Simulation summary

- cubic CsPbF3 (space group Pm-3m): DFT (LDA) energy of formation -2.62 eV/atom
- WMoP₂SbAs (space group #6), 2/2 SL: DFT-PBEsol energy of formation -0.21 eV/atom
- germanium carbide, atomically thin sheet: DFT (LDA) energy of formation 1.00 eV/atom
- Pd₂Cu₂InSnBi₂ (space group #156), 1/1 SL: DFT-PBEsol energy of formation -0.19 eV/atom
- ScInGa2O6 (space group P-6m2), 2 + 2 superlattice: DFT (LDA) energy of formation -2.60 eV/atom
- 2H-barium manganite (space group #194): DFT (LDA) (remark: not the ground state; doubtful: it includes the strain energy of another functional's geometry) energy of formation -2.70 eV/atom
- VSnS₄ (space group #10): DFT (LDA) (remark: doubtful: it includes the strain energy of another functional's geometry) energy of formation -0.67 eV/atom
- K₄BrClI₂ (space group #11), 2/2 SL: DFT (LDA) energy of formation -1.91 eV/atom
- defect chalcopyrite HgGa2S4 (space group I-4): DFT-PBEsol energy of formation -0.58 eV/atom
- BaSrTaSnO₆ (space group #123), 2/2 SL: SCAN (remark: doubtful: it includes the strain energy of another functional's geometry) energy of formation -2.83 eV/atom
- SrCaFe₂O₄ (space group #123), 1/1 SL: revPBE (remark: doubtful: it includes the strain energy of another functional's geometry) energy of formation -1.76 eV/atom
- zinc metastannate (space group #160): SevenNet-0+D3(BJ) (machine-learned potential) energy of formation -1.51 eV/atom
- WSeTe, atomically thin sheet: PET-OMat-S (machine-learned potential) (remark: doubtful: it includes the strain energy of another functional's geometry) energy of formation -0.28 eV/atom
- Ru2RhNiAl4 (space group Pmm2): SCAN (remark: doubtful: it includes the strain energy of another functional's geometry) energy of formation -0.99 eV/atom
- rutile WO2 (space group P42/mnm): DFT-r2SCAN (remark: doubtful: it includes the strain energy of another functional's geometry) energy of formation -2.01 eV/atom; vs experiment: WO2 (P21/c): formation enthalpy = -589.6 kJ/mol (298 K, Kubaschewski thermochemical tables)
- ScNbRu₂ (space group #225): DFT-PBE (remark: doubtful: it includes the strain energy of another functional's geometry) energy of formation -0.51 eV/atom